First-principles data

Task: estimate the DFT-PBEsol result for hexagonal lithium peroxide (+3% biaxial (11-20) strain at constant perpendicular cell length).
Answer: mean distance to the closest neighbouring atom 1.801 angstrom, minimum distance from Li to its nearest neighbors 1.981 angstrom and first-shell Li bond distance (max.) 2.227 angstrom

Q: What does DFT-r2SCAN give for Rb (space group Im-3m) (at 3 GPa)?
A: The electron-phonon coupling constant λ is 0.071 and the electronic mean free path at T = 300 K is 47.81 nm.

Task: estimate the DFT-r2SCAN result for Pb (lead) (space group Fm-3m, #225).
Answer: volume 31 Å³/atom
In the lab, it shows a volume of 30.32 Å³/atom (diffraction).

Task: estimate the DFT (LDA) result for B2 ScRu (+1% isotropic strain within the (001) plane).
Answer: D(E) averaged from about 0.2 eV below to about 0.2 eV above E_F 0.878 states/eV per atom, Fermi velocity averaged over the Fermi surface 5.388 10⁵ m/s, directionally averaged bare plasma frequency 7.592 eV, ω_p (basal plane) 7.565 eV, Drude ħω_p (c-axis component) 7.646 eV and direction-averaged ρλ 6.209 10⁻¹⁶ Ω m²

Task: estimate the HSE06@PBE result for YGaN2 (space group P-4m2) (-0.75% biaxial strain in the (110) plane).
Answer: calculated VBM–CBM gap 1.6 eV

Task: estimate the PET-OMat-S (machine-learned potential) result for B2 ruthenium aluminide (space group Pm-3m, #221) (-2.25% biaxial (111) strain at constant perpendicular cell length).
Answer: strain energy 21.44 meV per atom and direction-averaged in-plane stress σ_ip (positive for tension) -11.93 GPa

Q: What does GW (G0W0 from PBE) give for rock-salt lithium chloride (at 4 gigapascals)?
A: The calculated minimum vertical band gap is 9.733 eV.
Experiment gives LiCl (NaCl structure, Fm-3m) at ambient pressure a band gap of 9.4 eV.

Task: estimate the DFT-PBE result for C (space group Fd-3m) (-1.6% biaxial strain in the (001) plane).
Answer: hole effective mass (harmonic mean over directions) 0.337 m_0, strain energy 10.78 meV per atom and direction-averaged in-plane stress σ_ip (positive for tension) -19.40 GPa
Experiment gives C (diamond, Fd-3m) a hole mass of 1.1 m_e (single crystal, 1e+16 carriers per cm³, 300 K, type IIb, p-type, optical).

Task: estimate the DFT-PBE result for In4Sb3N (space group P-43m, #215) (remark: doubtful: it includes the strain energy of another functional's geometry).
Answer: energy relative to the composition-weighted average of InSb and InN in their F-43m forms 193.4 meV per atom

Task: estimate the GW (G0W0 from PBE) result for CdZnSe2 (space group P-4m2).
Answer: calculated minimum vertical band gap 1.567 eV
Experimentally, CdZnSe2 (alloy, F-43m) has a band gap of 2.1 eV (experimental value quoted from Adachi's 2009 compilation).

Q: What does DFT-r2SCAN give for gray antimony (Sb) (+2% isotropic strain within the (0001) plane) (remark: doubtful)?
A: The D(E) averaged from about 0.2 eV below to about 0.2 eV above E_F is 0.080 states/eV per atom.

Task: estimate the DFT-PBEsol result for AlP (aluminum phosphide) (space group F-43m, #216) (lattice fixed to that of AlAs).
Answer: calculated VBM–CBM gap 1.6 eV
In experiments on unstrained AlP (F-43m), the band gap is 2.45 eV (300 K, indirect).

Q: What does LDA (VWN) give for Ag (space group Fm-3m)?
A: The D(E) averaged from about 0.2 eV below to about 0.2 eV above E_F is 0.264 states/eV per atom and the Fermi velocity averaged over the Fermi surface is 14.19 10⁵ m/s.

Q: What does HSE06@PBE give for ZnSe (zinc selenide) (space group F-43m, #216) (lattice fixed to that of ZnS)?
A: The calculated VBM–CBM gap is 3.1 eV.
As measured, unstrained ZnSe (phase not stated) has a band gap of 2.83 eV (10 K).

Task: estimate the DFT-PBEsol result for fluorite CdF2 (space group Fm-3m).
Answer: minimum optical phonon frequency ω_min at the Γ point (imaginary modes negative) 218.0 1/cm, direction-averaged lattice contribution to the thermal conductivity at 300 K 3.774 W/(m K) and lattice thermal conductivity (κ_xx + κ_yy + κ_zz)/3 at 300 K with one isotope per element 3.783 W/(m K)
Experimentally, it has a thermal conductivity of 4.3 W/(m K) (300 K).

Q: What does DFT-PBEsol give for ScY2GaN4 (space group R-3m, #166)?
A: The CBM effective mass is 0.30 m_0.

Q: What does HSE06@PBE give for tetragonal platinum(II) sulfide?
A: The calculated VBM–CBM gap is 1.6 eV.
Measurements on it find a band gap of 0.64 eV (tetragonal, B17, polycrystal, thermal gap, p-type).

Q: What does DFT-PBEsol give for Rb4I3Br (space group Pm-3m, #221)?
A: The refractive index difference n_e − n_o is 0.000.

Task: estimate the DFT-PBEsol result for MgZnSe2 (space group P3m1).
Answer: stiffness matrix element C13 37.17 GPa, stiffness matrix element C33 95.67 GPa, stiffness matrix element C44 15.45 GPa, ν_H 0.344, speed of sound (longitudinal, polycrystalline) 4.362 km/s and shear sound speed (polycrystalline) 2.126 km/s

Task: estimate the DFT-r2SCAN result for Ag2CuRu (space group P3m1, #156).
Answer: in-plane ρ_0 × λ (⊥ c) 7.195 10⁻¹⁶ Ω m² and product of resistivity and electron mean free path along the c direction 12.45 10⁻¹⁶ Ω m²

Task: estimate the EAM (force field) result for Pt (space group Fm-3m).
Answer: volume 15 Å³/atom
When it is measured, the volume is 15.09 Å³/atom (diffraction).

Q: What does WC give for rosiaite-type calcium metaantimonate (remark: doubtful: it includes the strain energy of another functional's geometry)?
A: The ΔE_f is -2.0 eV/atom.

Q: What does DFT-PBE give for RuO2 (ruthenium dioxide) (space group P42/mnm, #136) (at 3 gigapascals)?
A: The D(E) averaged from about 0.2 eV below to about 0.2 eV above E_F is 0.573 states/eV per atom.

Task: estimate the DFT (LDA) result for bcc tungsten (-3% isotropic strain within the (001) plane).
Answer: in-plane ρ_0 × λ (⊥ c) 6.623 10⁻¹⁶ Ω m² and product of resistivity and electron mean free path along the c direction 6.838 10⁻¹⁶ Ω m²